| crystal | space group | system | measured | theory | remark | calculated direct gap E_g,dir [eV] |
|---|---|---|---|---|---|---|
| In3PAsSb | Imm2 | - | - | DFT-r2SCAN | doubtful: the gap is so narrow that the bands may be crossed or inverted | 0.093 |
| cubic PbTiO3 | - | started as Pmmm | - | PW91 | - | 1.656 |
| Ag2ZnSnS4 | I-42m | -1.5% biaxial strain in the (110) plane | - | DFT-PBEsol | doubtful: the gap is so narrow that the bands may be crossed or inverted | 0.118 |
| half-Heusler LiMgAs | - | +1.5% uniaxial strain along [001], other dimensions held | - | GW (G₀W₀@PBE) | - | 2.422 |
| ordered InP0.5As0.5 | P-4m2 | +1.2% shear strain between [110] and [001] | - | mBJ | - | 1.073 |
| ordered ZnS0.5Se0.5 | P3m1 | +0.5% biaxial strain in the (0001) plane | - | DFT-PBE | - | 1.388 |
| ordered In0.5Ga0.5N | R-3m | on the lattice of InAlN2 | In0.5Ga0.5N (alloy, wurtzite, P63mc): band gap 1.75 eV (film, 295 K, optical absorption) | DFT-PBEsol | - | 0.877 |
| NaCu3O2 | R-3m | - | - | GW (G₀W₀@PBE) | - | 2.506 |
| perovskite CsCdF3 | - | - | - | DFT-HSE06 | - | 6.518 |
| Mg2CdZnO4 | Pm | +3.38% shear strain between [001] and [010] | - | mBJ | - | 2.842 |
| WMo3S6Se2 | Cm | +1.5% biaxial strain in the (100) plane | - | GFN1-xTB (tight binding) | doubtful: it relaxed to a cell whose proportions differ from the given one's by over 8% | 1.133 |
| Sr2GaNbO6 | Fm-3m | - | Sr2GaNbO6 (I4/m): band gap 3.8 eV (powder, diffuse reflectance) | WC | - | 3.392 |
| 2H-WSSe | - | -1% biaxial strain in the (0001) plane | WSSe (alloy, P63/mmc): optical gap 1.77 eV (1 layer, micro-photoluminescence peak) | DFT (LDA) | - | 1.876 |
| ordered WS0.75Se1.25 | Cm | - | - | GFN1-xTB (tight binding) | - | 1.672 |
| GeBi2Sb2S7 | P3m1 | - | - | HSEsol | - | 0.920 |
| ordered MoS1.5Se0.5 | P21/m | +1% uniaxial strain along [010] | - | optB88-vdW | - | 1.368 |